With GGA-PBEsol, we obtain for chalcopyrite LiGaTe2 (space group I-42d) a formation energy of -0.6 eV/atom.

Calculations on a (010) slab of SnGeSTe (space group Cm, No. 8) (film thickness 6.3 Å) with HSE06@PBE yield an electron affinity of 4.0 eV.

Calculations on C on the N site (C_{N}) (site 3 of 5) in Al2B3N5 (space group Cm, No. 8) (doped with 6.67% carbon) with rev-vdW-DF2 yield a lattice constant a of 5.676 Å, a lattice constant b of 2.689 Å, a lattice constant c of 11.65 Å, a mean distance from the doped site to its 3 nearest neighbours of 1.551 Å and a change in volume per atom of 0.657 %.

With GGA-PBEsol, we obtain for the neutral Y vacancy (V_{Y}) in Y2Al3N5 (space group R-3m, No. 166) (periodic cell with 40 atoms) a mean outward shift of the defect site's first shell of neighbours of 0.083 Å and a largest shift of a host atom of 0.116 Å.

Calculations on a film with its surfaces parallel to the (110) planes of Rh (rhodium) (roughly 13 Å in thickness, outermost Rh sites occupied by Ru) with GGA-PBE yield a density of states within about 0.2 eV of the Fermi level of 1.469 states/eV per atom.

With GGA-PBEsol, we obtain for a neutral Mo vacancy (site 2 of 2) in δ-MoN (space group P63mc) (32-atom cell, Mo-rich) a formation energy of 1.4 eV.

With GGA-PBE, we obtain for B6N3As2P (space group P31m, No. 157) a longitudinal speed of sound in a polycrystal of 9.401 km/s, a transverse speed of sound in a polycrystal of 5.652 km/s and an elastic Debye temperature of 877.8 K.

Calculations on Nb2W2Al11Zn (space group Immm, No. 71) (middle dopant pair) with PET-OMAD-S (machine-learned potential) yield an interaction energy of the pair (negative for attraction) of 0.099 eV.

Calculations on a film with its surfaces parallel to the (001) planes of WSi2 (tungsten disilicide) (roughly 8 Å in thickness, outermost Si sites occupied by As) with r²SCAN yield a density of states within about 0.2 eV of the Fermi level of 0.666 states/eV per atom.

Calculations on a (110) slab of blue gold (AuIn2) (film thickness 6.9 Å) with PET-OMat-S (machine-learned potential) yield a surface energy of 0.5 J/m2.

With GGA-PBEsol, we obtain for a (001) slab of Sc2Pt (space group Pnma, No. 62) (film thickness 8.3 Å) a density of states within about 0.4 eV of the Fermi level of 1.069 states/eV per atom.

With PBE0@PBE, we obtain for a (11-20) slab of MgZnSSe (space group P3m1, No. 156) (film thickness 12.1 Å) an electron affinity of 3.1 eV.

With r²SCAN, we obtain for rock-salt indium nitride (space group Fm-3m, No. 225) a volume of 13 Å³/atom. When InN (P63mc) is measured, the volume is 15.39 Å³/atom (diffraction).

Calculations on a 2D sheet of ordered CrSe0.5Te0.5 (space group P4mm, No. 99) (thickness 1 layer) with rev-vdW-DF2 yield a mean distance to the nearest neighbour of 2.473 Å, a height between the outermost atoms of 3.566 Å and a lattice constant a of 3.541 Å.

Calculations on Al2Ga4Se3S3 (space group Cm) with PET-OMat-S+D3(BJ) (machine-learned potential) yield a formation energy of -0.7 eV/atom.

With GGA-PBEsol, we obtain for Na4BaS2Br2 (space group P4/mmm) a lattice constant a of 4.942 Å and a lattice constant c of 11.50 Å.